Simulation summary

r2SCAN+rVV10 predicts that LaScC2 [Pm] has a calculated band gap of 0.00 eV.
r2SCAN predicts that AlSrSbO4 [Pccn, #56] has a ρ_calc of 4.54 g/cm3, a formation energy with respect to competing phases of 84 meV per atom and a crystal binding energy relative to isolated atoms of 5.35 eV atom⁻¹.
the RPA on a reaction (on r2SCAN's orbitals) predicts that Na4LiH5 [Immm] has a RPA decomposition energy per H2 released of 1.15 eV per molecule.
r2SCAN+rVV10 gives a (310)-oriented surface of WTi [Fd-3m, #227] a γ_surf of 2.98 J/m^2.
r2SCAN+rVV10 predicts that the (100) surface of MgInGaSe4 [I-4] has an ionization energy of 6.15 eV.
r2SCAN gives a (100)-oriented surface of Si5C2O14 [P-4n2, #118] (remark: perhaps lowered by a distortion) a γ_surf of 1.29 J/m^2.
r2SCAN+U predicts that TiFe2O5 [Cmc21, #36] has an E(trial's own order) − E(lowest order found, collinear or not) of 10.6 meV per magnetic atom, a non-collinear energy gain ΔE at fixed cell and atomic positions of 8.6 meV per magnetic atom, an angle between the nearest non-collinear spins of 101 degrees, an energy gain of noncollinear order over the lowest collinear state of 10.6 meV per magnetic atom, an energy gain of noncoplanar order over the lowest coplanar or collinear state of 0.0 meV per magnetic atom and an energy gain of the most stable spin configuration, collinear or otherwise, over ferromagnetic alignment of 196 meV per magnetic atom.
r2SCAN predicts that WCr6O12 [R-3, #148] has a formation energy from the elements of -2.19 eV atom⁻¹.
r2SCAN+rVV10 gives NbCO4 [P21/c, #14] an average volume per atom of 13.7 Å³ per atom.
r2SCAN+rVV10 predicts that ZnTe [P4/nmm] has a modulus of rigidity of 14.6 GPa and an E-modulus of 36 GPa. When ZnTe (F-43m) is measured, the shear modulus is 23.4 GPa and the Young's modulus is 61.1 GPa.
r2SCAN+rVV10 predicts that SnAu2O4 [Amm2, #38] has a formation energy from the elements of -0.86 eV atom⁻¹.
derived from the RPA on the spins' coupling (on r2SCAN+U's orbitals) gives Ni4O5H2 [P-3m1, #164] a RPA stabilisation of the most favourable antiparallel state with respect to the ferromagnet of 82 meV per magnetic atom.
r2SCAN+rVV10 predicts that Cu2SrF6 [C2/c, #15] has a ρ_calc of 4.67 g/cm3, a formation energy with respect to competing phases of 9 meV per atom and a crystal binding energy relative to isolated atoms of 4.39 eV atom⁻¹.
r2SCAN predicts that TiAlYSrO6 [P42/n, #86] has a formation energy from the elements of -3.50 eV atom⁻¹.
r2SCAN+U predicts that a (110)-oriented surface of Fe2MnO4 [Imma, #74] has an ionization energy of 4.97 eV.
r2SCAN+rVV10 predicts that VO5As [P4/n, #85] has a formation energy from the elements of -1.91 eV atom⁻¹.
diffusion Monte Carlo on cohesion (with LDA's fixed nodes) predicts that Be4LiN3 [P21, #4] has a diffusion Monte Carlo cohesive energy of 4.83 eV atom⁻¹.
r2SCAN predicts that Ce3EuErN5 [P-3m1] has a formation energy from the elements of -1.69 eV atom⁻¹.
r2SCAN predicts that Fe2P-type Pt2Ge has a formation energy from the elements of -0.36 eV atom⁻¹.
r2SCAN+U predicts that Y3Ni3Fe2O12 [Ia-3d] has a magnetic moment of 0.05 Bohr magnetons per atom.
r2SCAN+DMFT at 600 K with a fixed double counting predicts that TiKTe2 [R-3m, #166] (double counting: fixed, bands: r2scan, kelvin: 600) has a magnetic-ion contribution to the states at the poorer edge of the DMFT gap (0 if there is no gap or a wide band sets it) of 0.00 %.
r2SCAN predicts that ZnRhYSi [Pmmm, #47] has an average volume per atom of 17.8 Å³ per atom.
r2SCAN+rVV10 gives SnScLaO5 [P21/c, #14] an average volume per atom of 12.9 Å³ per atom.
HSE06 gives MgTe [I-43m, #217] a calculated band gap of 3.35 eV. When MgTe (phase not stated) is measured, the band gap is 3.6 eV.